Computed values

formula & space group & system & method & calculated band gap E$_{g}$ [eV] & measured \\
\hline
monoclinic W$_{2}$As$_{3}$ & C2/m & - & DFT-PBEsol & 0.00 & band gap = 0 eV (metallic, no gap) \\
tetragonal ordered Ga$_{0.25}$Al$_{0.75}$Sb & P$\bar{4}$m2 & - & HSE06@PBE & 1.45 & - \\
HfSiC2 & P3m1 & +2.25% shear strain between [1-100] and [0001] & rSCAN & 1.35 & - \\
AlB3As4 & Imm2 & - & HSE06@PBE & 1.11 & - \\
monoclinic In$_{3}$Al$_{3}$Sb$_{3}$PAs$_{2}$ & Cm & - & DFT-PBEsol & 0.00 & - \\
tetragonal Pb$_{2}$ZrSnO$_{6}$ & P4/mmm & - & WC & 2.17 & - \\
trigonal Ca$_{2}$BiCl & P3m1 & in the Ca$_{2}$SbCl lattice & HSE06@PBE & 1.37 & - \\
monoclinic ordered GeS$_{0.25}$Se$_{0.5}$Te$_{0.25}$ & Pm & ordering with Pm symmetry, 22% of pairs unlike & PBE0@PBE & 1.72 & - \\
orthorhombic ordered W$_{1.5}$Mo$_{1.5}$BP & Amm2 & (001) plane strained biaxially by -2% & DFT-PBEsol & 0.00 & - \\
cubic NaAg$_{2}$ & Fd$\bar{3}$m & at a pressure of 2.5 GPa & revPBE & 0.00 & NaAg2 (Fd-3m) at ambient pressure: band gap = 0 eV (a metal, no gap) \\
monoclinic ordered AlSe$_{0.25}$S$_{0.75}$ & Pm & - & rev-vdW-DF2 & 1.77 & - \\
tetragonal RuO$_{2}$ & P4$_{2}$/mnm & - & hybrid DFT (HSE06) & 0.00 & band gap = 0 eV (rutile, metallic, no gap) \\
triclinic ordered Zr$_{0.5}$Hf$_{0.25}$Ti$_{0.25}$O$_{2}$ & P1 & - & DFT-PBE & 2.96 & - \\
cubic ordered In$_{0.75}$Ga$_{0.25}$Sb & P$\bar{4}$3m & - & HSEsol & 0.00 & - \\
hexagonal Ge$_{6}$SiO$_{8}$ & P6$_{3}$mc & - & hybrid DFT (HSE06) & 3.60 & - \\
monoclinic Al$_{3}$B$_{5}$N$_{8}$ & Pm & - & hybrid DFT (HSE06) & 3.74 & - \\